Calculated properties

Ga1 Mn1 Ni3, thin (110)-oriented layer, thickness ≈ 8 Å, indices referred to the ordered cell by PBEsol -> a 4.252 Å, b-axis lattice constant 6.784 Å, mean nearest-neighbor separation 2.393 Å, thickness between the outermost atoms 6.946 Å
Ca6 Mo1 O8 [Fm-3m] by PBEsol+DMFT -> largest screened d-shell local moment in the paramagnetic phase 1.773 μB, maximum instantaneous local moment of a d shell 2.121 μB
Mo3 S4 Se4 W1 [Pmm2], neutral Se-on-Mo antisite defect (Se<sub>Mo</sub>) (site 1 of 3), 24-atom simulation cell by LDA -> calculated largest gap near E<sub>F</sub> 0.278 eV, calculated E<sub>LUMO</sub> − E<sub>HOMO</sub> 0.000 eV
As4 K7 Ta1 [Pmn2<sub>1</sub>], neutral As vacancy (V<sub>As</sub>) (8-fold site), 24-atom simulation cell by PBEsol (remark: doubtful) -> calculated largest gap near E<sub>F</sub> 0.315 eV [measured: undoped As4 K7 Ta1 (Pmn21): band gap = 1.8 eV]
Ca5 P2 Sb1 [Fmmm], Bi dopant on a P site (Bi<sub>P</sub>), 1/8 substitution by r2SCAN -> near-Fermi-level density of states (DOS, window half-width ≈ 0.4 eV) 0.275 states/eV per atom
Pd1 Pt2 Zn4 [I4/mmm], Cd dopant on a Zn site (Cd<sub>Zn</sub>), 1/16 substitution by optPBE-vdW (remark: doubtful: it includes the strain energy of another functional's geometry) -> substitutional energy 0.47 eV
B2 Ni1 Ti2 [P4/mbm], Cu dopant on a Ni site (Cu<sub>Ni</sub>), 1/8 substitution by r2SCAN -> substitutional energy 0.89 eV
PbSe<sub>2</sub> (lead diselenide) [I4/mcm], Bi dopant on a Se site (Bi<sub>Se</sub>), 1/16 substitution by OFR2 -> calculated E<sub>LUMO</sub> − E<sub>HOMO</sub> 0.000 eV
Y4NiPd3Si2 [Cm] by PET-OMat-S (machine-learned potential) -> formation energy from the elements -0.83 eV per atom
Al2 As2 Ga2 N1 P1 [C2] by PBEsol -> modulus of rigidity (Hill average) 51.12 GPa, Young's modulus (Voigt–Reuss–Hill average) 129.7 GPa, ΔE<sub>mix</sub> vs. I-42m Ga<sub>4</sub>NPAs<sub>2</sub> and I-42m Al<sub>4</sub>NPAs<sub>2</sub> -0.302 meV/atom, Voigt-Reuss-Hill Poisson ratio ν<sub>VRH</sub> 0.268, Vickers hardness H<sub>V</sub> from an empirical formula 7.719 GPa, polycrystalline longitudinal sound velocity 6.093 km/s
Cd1 K6 Te4 [P6<sub>3</sub>mc] by SOGGA -> calculated largest gap near E<sub>F</sub> 1.613 eV, calculated E<sub>LUMO</sub> − E<sub>HOMO</sub> 1.613 eV [measured: band gap = 2.51 eV (powder, optical)]
SrCu2As2 [P4/nmm], (100) surface, 8.5 Å film by r2SCAN+SOC -> near-Fermi-level density of states (DOS, window half-width ≈ 0.2 eV) 0.494 states/eV per atom
Al2 Ni1 [I4/mmm], Si dopant on an Al site (Si<sub>Al</sub>) (10-fold site), 1/20 substitution by HSE06 -> near-Fermi-level density of states (DOS, window half-width ≈ 0.4 eV) 0.292 states/eV per atom
GdCoSi3 [I4mm] by r2SCAN -> net spin moment 1.39 μ_B/atom
Ag2 Al2 Ba1 [P4/nmm], neutral interstitial O (O<sub>i</sub>), 30-atom simulation cell, with respect to the elemental phases by r2SCAN -> ΔE<sub>f</sub> -4.35 eV
AuGa2Se4 [P-42m], Ge substituting for Ga, 1 in 8 by r2SCAN+rVV10 -> near-Fermi-level density of states (DOS, window half-width ≈ 0.4 eV) 0.411 states/eV per atom
Ni5 Ta1 [C2/m] by optB88-vdW -> near-Fermi-level density of states (DOS, window half-width ≈ 0.2 eV) 0.781 states/eV per atom
Hf3 N6 Sc2 Y1(010) slab [C2/m], 9.6 Å thick film by PBEsol -> near-Fermi-level density of states (DOS, window half-width ≈ 0.2 eV) 0.473 states/eV per atom
Ga2 Mg6 Sr1 [P4/mmm], Cd dopant on a Mg site (Cd<sub>Mg</sub>) (site 1 of 3), 1/24 substitution by PBEsol+D3(BJ) (remark: doubtful: it includes the strain energy of another functional's geometry) -> substitutional energy -0.37 eV
hexagonal trinickel nitride, Sn dopant on a Ni site (Sn<sub>Ni</sub>), 1/18 substitution by PBEsol -> near-Fermi-level density of states (DOS, window half-width ≈ 0.4 eV) 0.579 states/eV per atom
Br2 S2 Zr1 [P-1], two-dimensional crystal, 1-layer by rev-vdW-DF2 -> E<sub>vac</sub> − E<sub>VBM</sub> 6.37 eV
EuZn2Sn2 [P4/nmm], (100) surface, 6.8 Å film by HSE06 (remark: doubtful) -> near-Fermi-level density of states (DOS, window half-width ≈ 0.2 eV) 0.298 states/eV per atom
Co1 Fe1 Mn1 V1(110) slab [F-43m], 4.0 Å thick film by r2SCAN (remark: doubtful) -> near-Fermi-level density of states (DOS, window half-width ≈ 0.2 eV) 0.712 states/eV per atom, spin polarization near the Fermi level -48.20 %, highest spin moment of any atom 3.650 μB
corundum-type gallium sesquioxide, Fe dopant on a Ga site (Fe<sub>Ga</sub>), 1/16 substitution by LDA+U -> net spin magnetisation per cell 5 μB, highest spin moment of any atom 4.198 μB